We ran optB86b-vdW on SnSe3 in P21/m and found that its cell volume per atom is 27.5 A^3/atom. We ran r2SCAN on AgMg2InSe4 in Pmn21 and found that its cell volume per atom is 27.1 A^3/atom. When MgCu24Al7 in Imm2 is calculated with r2SCAN, the cell volume per atom is 12.2 A^3/atom. When BeNi32N16 in I4/mmm (spin polarization neglected) is calculated with r2SCAN, the cell volume per atom is 9.3 A^3/atom. We ran r2SCAN on NbW4Si10 in I4/mmm and found that its cell volume per atom is 13.6 A^3/atom. When Ba4Cu2Si21 in Ama2 is calculated with r2SCAN, the cell volume per atom is 20.5 A^3/atom. We ran r2SCAN on GdNi2Sn2 in P4/nmm and found that its cell volume per atom is 19.3 A^3/atom. When ZrRu3C in Pm-3m is calculated with r2SCAN, the cell volume per atom is 13.5 A^3/atom. When MoBe12 in I4/mmm is calculated with r2SCAN, the cell volume per atom is 8.4 A^3/atom. We ran r2SCAN on Tm4Ru3Zn in Im-3m and found that its cell volume per atom is 19.1 A^3/atom. When CsSrH3 in Pm-3m is calculated with r2SCAN, the cell volume per atom is 23.0 A^3/atom. We ran r2SCAN on BaLa2ZnO5 in Pnma and found that its cell volume per atom is 15.8 A^3/atom. In the lab, BaLa2ZnO5 (I4/mcm) shows a volume of 15.37 Å³/atom (diffraction). When Ca2YO3 in Immm is calculated with r2SCAN, the cell volume per atom is 13.7 A^3/atom. We ran r²SCAN+rVV10 on ZnGaSnSb3 in Imm2 and found that its cell volume per atom is 30.3 A^3/atom. When chalcopyrite ZnSnP2 in I-42d (no spin) is calculated with r2SCAN, the cell volume per atom is 22.6 A^3/atom. We ran vdW-DF3-opt2 on CdI2-type titanium(IV) telluride and found that its cell volume per atom is 26.3 A^3/atom. Experiment gives it a volume of 26.76 Å³/atom (diffraction). When Zr5TiN6 in P63/mcm is calculated with r2SCAN, the cell volume per atom is 11.7 A^3/atom. We ran r2SCAN on CuZr3(P2O7)4 in P1 and found that its cell volume per atom is 14.0 A^3/atom. When Zr3TeCl7 in P3m1 is calculated with r²SCAN+rVV10, the cell volume per atom is 27.7 A^3/atom. We ran r2SCAN on Ti16BN15 in Im-3m (spin polarization neglected) and found that its cell volume per atom is 9.6 A^3/atom. When Ho2GaSe in Cmcm is calculated with r2SCAN, the cell volume per atom is 23.2 A^3/atom. We ran r²SCAN+rVV10 on In5P3Te3 in Pc and found that its cell volume per atom is 29.8 A^3/atom. When Cu7Sb in P21/m is calculated with r2SCAN, the cell volume per atom is 12.9 A^3/atom. We ran r2SCAN on Sr2Pd in Pnma and found that its cell volume per atom is 32.7 A^3/atom. When SrCaO2 in P4/mmm is calculated with r2SCAN, the cell volume per atom is 15.6 A^3/atom. We ran r²SCAN+rVV10 on Mg3PdCu in Cmcm and found that its cell volume per atom is 16.7 A^3/atom. When Ti2AgBe2 in P4/mbm (spin polarization neglected) is calculated with r2SCAN, the cell volume per atom is 13.4 A^3/atom. We ran r2SCAN on Ti2PtAl in I4/mmm and found that its cell volume per atom is 15.8 A^3/atom. We ran PBEsol on rutile-type iridium(IV) oxide and found that its cell volume per atom is 10.5 A^3/atom. Experiment gives IrO2 (P42/mnm) a volume of 10.68 Å³/atom (diffraction). When β-dimolybdenum nitride is calculated with r2SCAN, the cell volume per atom is 12.0 A^3/atom. Experiment gives it a volume of 11.76 Å³/atom (diffraction). We ran r²SCAN+rVV10 on LiMnI4 in P21/c and found that its cell volume per atom is 32.3 A^3/atom. When ZnMnF6 in Fm-3m is calculated with HSE06, the cell volume per atom is 13.9 A^3/atom.